First-principles data

Compound, Space group, System, Method, Remark, Result, experimental value
tetragonal Cl5 Mn1 Tl3, #140, -, PET-OMat-S (machine-learned potential), -, lowest q = 0 optical phonon frequency ν_opt (minus sign if imaginary) -40.55 cm^-1, -
hexagonal Cs1 La1 S2, #194, -, PBEsol, -, theoretical density 4.441 g cm⁻³; mean nearest-neighbour (NN) spacing 3.039 angstrom; cell length a 4.281 angstrom; average distance from the La site to its 6 nearest neighbors 2.889 angstrom, -
orthorhombic Mg2 S5 Zn3, #44, uniaxial strain ε = -1% along [010], HSE06, -, cell length a 3.893 angstrom; lattice parameter b 19.36 angstrom; lattice constant c 5.547 angstrom; theoretical density 3.218 g cm⁻³; mean nearest-neighbour (NN) spacing 2.363 angstrom; minimum distance from S to its nearest neighbors 2.347 angstrom, -
CoIn2, Fm-3m, -, PET-OMat-S (machine-learned potential), -, longitudinal sound velocity vl (polycrystalline) 3.927 km/s; transverse elastic wave velocity in the polycrystal 2.000 km/s; Debye temperature from elastic constants 246.2 K, -
Hf2Cu2GeSiAs2, P-4m2, -, HSE06, -, electronic DOS in a window of about ±0.2 eV centered on the Fermi energy 0.116 states/eV per atom, -
trigonal Cd1 Mg2 S4 Zn1, #156, -, LDA, -, atomic volume 21 Å3/atom, -
monoclinic Ge1 Pd1 S2 Se1, #12, biaxially strained by -0.75% in the (010) plane, r2SCAN+rVV10, -, electron band mass 0.39 mₑ, -
monoclinic Ag1 Au1 Ca1 O2, #15, -, PBEsol, -, electron band mass 1.11 mₑ, -
tetragonal Ag5 Al2 Ca2, #123, -, r2SCAN, -, formation energy -0.2 eV/atom, -
orthorhombic Pt5 Zn3, #65, uniaxial strain ε = +1% along [001], r2SCAN, -, electronic DOS in a window of about ±0.2 eV centered on the Fermi energy 0.501 states/eV per atom; total energy per atom referenced to zero strain 0.558 meV per atom; uniaxial stress (tension positive) 1.314 GPa, -
orthorhombic Mo4 Nb2 W1, #42, -, v2-sregTM, -, electronic DOS in a window of about ±0.2 eV centered on the Fermi energy 0.553 states/eV per atom, -
trigonal Mg1 Se3 Zn2, #164, -, vdW-DF-cx, -, electronic DOS in a window of about ±0.4 eV centered on the Fermi energy 0.251 states/eV per atom, -
SrAgTeI, P4/nmm, -, TPSS, -, atomic volume 32 Å3/atom, -
monoclinic Cd1 Cu2 Ge1 S3 Se1, #8, ordered Cm structure with 50% unlike-atom pairs, r2SCAN, -, configurational energy relative to the ordered Cm structure containing 67% unlike pairs 22.94 meV per atom, -
triclinic Cl7 I1 Mo2 O2, #1, -, rev-vdW-DF2, -, computed energy gap 0.6 eV, -
tetragonal Mo1 O12 W3, #107, at 6 GPa, PBEsol, doubtful, electron band mass 0.23 mₑ, -
rhombohedral Ag2 Ba1 Ga1, #166, -, HSE06, doubtful: it includes the strain energy of another functional's geometry, formation energy -0.3 eV/atom, -
monoclinic Ag3 Nb5, #12, -, PET-OMat-S (machine-learned potential), -, G_Hill 34.19 GPa; E_Hill 94.69 GPa; Poisson's ratio from the Hill-averaged bulk and shear moduli 0.385; longitudinal sound velocity vl (polycrystalline) 4.506 km/s; transverse elastic wave velocity in the polycrystal 1.950 km/s; Debye temperature from elastic constants 249.4 K, -
RbBrF6, R-3m, -, PBEsol, doubtful, cell length a 5.582 angstrom; lattice constant c 15.39 angstrom; average distance from the Rb site to its 12 nearest neighbors 3.154 angstrom, -
tetragonal Al3 Rh4 W1, #139, -, r2SCAN, -, formation energy -0.7 eV/atom, -
tetragonal Fe6 Ge1 In1, #123, -, HSE06, doubtful: it relaxed to a cell whose proportions differ from the given one's by over 8%, computed energy gap 0.0 eV, -
tetragonal Fe2 Ni1 Pd1, #129, -, PBEsol, -, computed energy gap 0.0 eV, -
tetragonal Ga4 Mo1 V1 Zr1, #119, -, LDA+SOC, -, atomic volume 15 Å3/atom, -
wurtzite ZnS, #186, "under biaxial strain of +3% in the (11-20) plane, other dimensions fixed", PBEsol, without LO-TO splitting, highest phonon wavenumber at q = 0 (without LO–TO splitting) 307 cm^-1, "unstrained ZnS (F-43m): highest zone-centre phonon 278 cm⁻¹ (at 16 K, by Raman scattering)"